Task: estimate the SCAN result for orthorhombic SiS2.
Answer: formation enthalpy -0.8 eV/atom
Experimentally, SiS2 (Ibam) has a formation enthalpy of -250.6 kJ/mol (298 K).

Q: What does r2SCANh give for orthorhombic perovskite TbScO3 (remark: 4f levels left out)?
A: The theoretical electronic band gap is 6.0 eV.
Experiment gives TbScO3 (Pnma) a band gap of 5.61 eV (film, ellipsometry).

Task: estimate the r2SCAN+D4 result for trogtalite (CoSe2).
Answer: magnetization M 0.3 μB/atom

Task: estimate the PET-MAD, Reuss's bound at 300 K, on a structure that the potential relaxed and DFT didn't result for Mg2Pb (space group Fm-3m).
Answer: incompressibility 38 GPa
When it is measured, the bulk modulus is 38.6 GPa.

Task: estimate the G0W0 and the Wannier-Mott model, for the lowest exciton, which may be dark or indirect result for cubic CsPbCl3 (space group No. 221) (on the r2SCAN+rVV10 structure) (remark: with the binding by the Wannier–Mott model).
Answer: theoretical optical band gap energy 3.67 eV

Task: estimate the HSEsol result for rock-salt CoO (space group Fm-3m) (remark: of the electrons alone, at long wavelengths).
Answer: refractive index n 2.26 and birefringence 0.000
In experiments on CoO (Fm-3m), the refractive index is 2.3 (at 589 nm).

Q: What does AM05 give for delafossite PdCrO2?
A: The incompressibility is 177 GPa.

Task: estimate the r²SCAN result for K2Cd(CN)4 (space group No. 227).
Answer: mean atomic volume 24 A^3/atom
Measurements on it find a volume of 24.06 Å³/atom (diffraction).

Q: What does an optimally tuned hybrid with spin-orbit coupling give for KTaO3 (space group Pm-3m) (on the r2SCAN structure)?
A: The theoretical direct band gap is 4.50 eV.
As measured, it has a smallest direct gap of 4.15 eV (295 K, spectroscopic ellipsometry).

Task: estimate the HSE06 result for schreibersite (Fe3P).
Answer: Fe spin moment 3.16 Bohr magnetons
Experiment gives Fe3P (I-4) an ordered moment of 1.25 μB (for Fe, neutron diffraction).

Q: What does r2SCAN+rVV10, corrected for spin-orbit coupling give for AuIn2 (space group No. 225)?
A: The formation enthalpy is -0.3 eV/atom.
Experiment gives it a formation enthalpy of -18 kcal/mol (298.15 K).

Task: estimate the optB86b-vdW result for SmPd2Al3 (space group No. 191).
Answer: unit cell dimension a 5.404 Å and unit-cell parameter c 4.219 Å
As measured, SmPd2Al3 (P6/mmm) has a = 5.413, c = 4.2 Å (diffraction).

Q: What does mBJ give for filled skutterudite CeFe4P12 (on the r2SCAN structure)?
A: The theoretical direct band gap is 0.52 eV.
As measured, it has an optical gap of 0.23 eV (filled skutterudite, optical).

Q: What does r2SCANh give for FeGa3 (space group No. 136)?
A: The Debye temp. is 445 K.
When it is measured, the Debye temperature is 382 K (single crystal, calorimetric, T^3 term of heat capacity below 3 K).

Q: What does r2SCAN+D4 give for Li4GeS4 (space group Pnma)?
A: The formation enthalpy is -1.2 eV/atom.

Task: estimate the SCAN result for zircon-type CeVO4.
Answer: magnetization M 0.2 μB/atom

Task: estimate the HSE06+D3 result for cubic Laves phase GdPt2.
Answer: mean atomic volume 18 A^3/atom
Measurements on it find a volume of 18.54 Å³/atom (diffraction).

Q: What does r2SCAN+D4 give for cementite (Fe3C) (space group Pnma)?
A: The mean atomic volume is 10 A^3/atom.
Measurements on it find a volume of 9.66 Å³/atom (40 K, diffraction).

Q: What does r2SCAN, corrected for spin-orbit coupling give for Ca4Al6WO16 (space group No. 217)?
A: The theoretical electronic band gap is 4.5 eV.

Task: estimate the PBEsol+DMFT at 600 K, paramagnetic result for Sm2Mn3Sb4S12 (space group No. 12) (on the r2SCAN structure) (remark: 4f levels left out).
Answer: theoretical electronic band gap 1.3 eV
As measured, it has an optical gap of 1.5 eV.

Task: estimate the PBE result for AlB2-type TiB2 (space group No. 191).
Answer: mean atomic volume 9 A^3/atom
Experiment gives it a volume of 8.55 Å³/atom (diffraction).

Task: estimate the RPBE result for Th2S3 (space group Pnma).
Answer: mean atomic volume 24 A^3/atom
In the lab, Th2S3 (Pnma) shows a volume of 23.61 Å³/atom (diffraction).

Task: estimate the HSE06+D3 result for Na2ZnGe2S6 (space group No. 9).
Answer: theoretical electronic band gap 3.5 eV
When Na2ZnGe2S6 (Cc) is measured, the band gap is 3.25 eV.

Task: estimate the HSE06 result for argyrodite (Ag8GeS6) (on the r2SCAN structure).
Answer: theoretical direct band gap 1.54 eV
Experimentally, Ag8GeS6 (Pna21) has a band gap of 1.39 eV (single crystal, photocurrent quantum yield spectra).

Q: What does BEEF-vdW give for rhodochrosite (MnCO3)?
A: The incompressibility is 90 GPa.
Experimentally, it has a bulk modulus of 108 GPa (compression equation of state).

Task: estimate the r2SCAN+rVV10 result for Be (space group No. 194).
Answer: mean atomic volume 8 A^3/atom
When it is measured, the volume is 8.11 Å³/atom (diffraction).

Q: What does BLYP give for InBr3 (space group No. 12) (remark: it relaxed far from the starting structure)?
A: The unit cell dimension a is 7.127 Å, the cell length b is 12.346 Å, the unit-cell parameter c is 11.697 Å and the lattice angle β is 101.13 deg.
In experiments on InBr3 (C2/m), a = 6.646, b = 11.641, c = 6.633 Å (diffraction, on the paper's own axes).

Q: What does HSEsol give for MgAl2O4 spinel (remark: of the electrons alone, at long wavelengths)?
A: The refractive index n is 1.70 and the birefringence is 0.000.
In experiments on MgAl2O4 (Fd-3m), the refractive index is 1.718 (spinel, at 589 nm).

Q: What does vdW-DF-cx give for KNbO3 (space group Pm-3m)?
A: The mean atomic volume is 13 A^3/atom.
Experimentally, KNbO3 (P4mm) has a volume of 12.98 Å³/atom (diffraction).

Task: estimate the MS2 result for CuAl2-type FeGe2.
Answer: formation enthalpy -0.1 eV/atom

Task: estimate the LAK result for Fe2BP3O12 (space group No. 176).
Answer: theoretical direct band gap 2.63 eV

Q: What does optB86b-vdW give for covellite CuS (space group P63/mmc)?
A: The mean atomic volume is 17 A^3/atom.
In experiments on CuS (P63/mmc), the volume is 17.04 Å³/atom (diffraction).